Computed values

Q: What does r2SCAN+SOC give for Hf2S in P63/mmc (+2.25% shear strain between [0001] and [11-20]) (remark: doubtful)?
A: The density of states within about 0.2 eV of the Fermi level is 0.446 states/eV per atom.

Q: What does MS1 give for ScMnO3 in P21/c (remark: not the ground state)?
A: The largest spin moment on one atom is 3.716 μB.
Experiment gives ScMnO3 (hexagonal, P63cm) an ordered moment of 4 μB (for Mn, 4.2 K, approximate).

Q: What does PBEsol give for NbCo6Ag5 in Cmmm?
A: The density of states within about 0.4 eV of the Fermi level is 1.219 states/eV per atom, the spin polarisation near the Fermi level is -67.24 %, the shear modulus (Hill average) is 66.30 GPa, the Young's modulus (Hill average) is 175.4 GPa, the largest spin moment on one atom is 1.333 μB and the Poisson's ratio (Hill average) is 0.323.

Q: What does r2SCAN+SOC give for CsCN in Pmmn?
A: The mean electron mass is 0.96 electron masses.

Task: estimate the HSE06 result for Pb2CSn in Ama2 (+1.5% equibiaxial strain in (001)).
Answer: density of states within about 0.2 eV of the Fermi level 0.279 states/eV per atom

Task: estimate the rSCAN result for PbV2 in I4/mmm.
Answer: energy of formation 0.22 eV per atom

Task: estimate the PET-MAD-S 1.6 (machine-learned potential) result for CrLiKO4 in I-4.
Answer: volume 17.2 Å³ per atom
Experimentally, CrLiKO4 (Pna21) has a volume of 15.01 Å³/atom (diffraction).

Task: estimate the HSE06 result for Fe2P2O7 in C2/m.
Answer: lattice constant a 6.517 Å, lattice constant b 7.983 Å, lattice constant c 4.732 Å, density 3.924 g/cm³, mean distance to the nearest neighbour 1.614 Å and β of the conventional cell 100.9 °